- HfSSe, neutral Se-on-S antisite in a sheet, 36-atom cell: hybrid DFT (HSE06) ionization potential (IP) 6.34 eV
- ZrNbZn2 [Amm2]: DFT (PBE) density of states within about 0.2 eV of the Fermi energy 1.126 states/eV per atom, average electron speed at the Fermi level 2.764 10⁵ m/s
- Bi2Sb2Se3Te3, neutral Te monovacancy (next to 3 Sb) in a sheet, relative to the pure elements, supercell of 20 atoms: MACE-MPA-0+D3(BJ) (machine-learned potential) E_f 0.99 eV
- GdYPt2Bi2 [R3m], Zr incorporated on the Y sublattice, 1-in-4 replacement: MACE-MPA-0 (machine-learned potential) substitutional energy 0.80 eV
- (100) monoclinic GaAlO3 surface [C2/m], 17.3 Å thick: RPBE ionization potential (IP) 6.62 eV
- Ta2O5 [Cmmm], neutral Ta vacancy, 28-atom cell, Ta-rich: DFT-LDA (remark: doubtful: it includes the strain energy of another functional's geometry) E_f 14.30 eV
- (010) Na3AlGeSe surface [Ima2], 13.8 Å thick: HSE06@PBE ionization potential (IP) 2.87 eV
- (0001) Ni2In3 surface [P-3m1], 10.6 Å thick: DFT (PBE) (remark: doubtful: it includes the strain energy of another functional's geometry) γ_surf 1.09 J/m2
- TaSnS4 [P2/m], nanosheet, 2-layer: r²SCAN+D3(BJ)-ATM workfunction 5.62 eV
- MnBiSe2I [C2/m]: DFT-LDA net magnetization 1.00 μB per atom
- (0001) hexagonal germanium dioxide surface, 7.7 Å thick: hybrid DFT (HSE06) CBM depth below vacuum 5.33 eV
- ordered Ge0.25Si0.75O2 [Cmmm], Bi incorporated on the Si sublattice (site 1 of 2), 1-in-12 replacement: DFT (PBEsol) lattice constant a 6.063 Å, b-axis length 6.157 Å, c 5.580 Å, mean distance between the dopant and its 6 nearest neighbours 2.104 Å, per-atom volume change ΔV/V_0 5.349 %
- WMoS2Se2 [Cm], nanosheet, 2-layer: PBE+D3(BJ) cleaving energy 0.57 J/m2
- (100) Ga3PAs2 surface [I-4m2], 4.0 Å thick: r²SCAN+D3(BJ) theoretical band gap 1.86 eV
- L12 TaCo3 [Pm-3m]: DFT (PBEsol) density of states within about 0.2 eV of the Fermi energy 0.968 states/eV per atom, average electron speed at the Fermi level 2.585 10⁵ m/s
- La8O4SeS7 [P1]: PBE+D3(BJ) (remark: doubtful: it includes the strain energy of another functional's geometry) formation energy per atom -2.85 eV atom⁻¹
- Ba2SnO4 (barium orthostannate) [Pbam]: DFT (PBE) volume per atom 17.3 A^3/atom [experiment: Ba2SnO4 (I4/mmm): volume 16.17 Å³/atom (diffraction)]
- BiSb3SeTe5 [Cm], nanosheet, 2-layer: PBE+D3(BJ) CBM depth below vacuum 4.40 eV
- O3-NaRhO2 [R-3m], neutral H at an interstitial site, relative to the pure elements, supercell of 28 atoms: DFT (PBE) (remark: doubtful: it includes the strain energy of another functional's geometry) E_f 1.60 eV
- Al2O3 (alumina) [R3m], (11-20)-oriented surface, 7.5 Å thick: HSE06@PBE CBM depth below vacuum 3.07 eV [experiment: Al2O3 (phase not stated): electron affinity 1.92 eV]
- boron subarsenide (B6As), (10-11)-oriented surface, 9.7 Å thick: hybrid DFT (HSE06) (remark: doubtful: the step to a band edge, which was taken from another method's bands, may not hold here) ionization potential (IP) 5.73 eV
- NbSeTe [P3m1], neutral Se interstitial, 36-atom cell: PBE+D3(BJ) maximum host-atom displacement 2.167 Å
- alpha-tungsten disilicide, (001) biaxial strain, ε_∥ = -2.4%: RPBE density of states within about 0.4 eV of the Fermi energy 0.143 states/eV per atom
- (110) rutile-type iridium oxide surface, 12.8 Å thick: DFT (PBE) γ_surf 1.45 J/m2
- Bi3SbS3Te3, neutral S monovacancy (next to 4 Bi and 2 Sb) in a sheet, relative to the pure elements, supercell of 20 atoms: DFT (PBEsol) (remark: doubtful: it includes the strain energy of another functional's geometry) E_f 1.73 eV
- BN [P-6m2], sheet, 2 layers: optB86b-vdW (remark: doubtful) CBM depth below vacuum 1.68 eV [experiment: BN (cubic, F-43m): electron affinity -0.3 eV]
- Cd2ZnSeTe2 [P3m1], (11-20) surface, 6.6 Å film: WC CBM depth below vacuum 3.59 eV
- Al2NP [P3m1], (11-20) surface, 3.5 Å film: HSEsol ionization potential (IP) 6.38 eV
- wurtzite MgTe [P63mc], I substituting for Te, under -0.5% of biaxial strain in the (0001) plane, 1 in 18: PBE+D3 (remark: doubtful: it includes the strain energy of another functional's geometry) substitutional energy 1.38 eV
- Cd2ZnCl6 [P-3m1], Ga incorporated on the Cd sublattice, doped with 25% gallium: PBE+D3(BJ) (remark: doubtful: the moment doesn't fit the electron count, so bands are partly filled on this k-mesh) net spin magnetic moment per cell 0.778 μ_B, maximum atom-resolved spin moment 0.320 μ_B
- (010) GeSi2N4 surface [P21/m], 5.9 Å thick: DFT (PBEsol) CBM depth below vacuum 4.65 eV
- beta-beryllium oxide, Ga incorporated on the Be sublattice, 1-in-16 replacement: DFT (r2SCAN) theoretical width of the largest electronic gap close to E_F 5.000 eV, theoretical gap between the highest occupied and lowest unoccupied levels 0.322 eV [experiment: undoped BeO (wurtzite, P63mc): band gap 10.6 eV]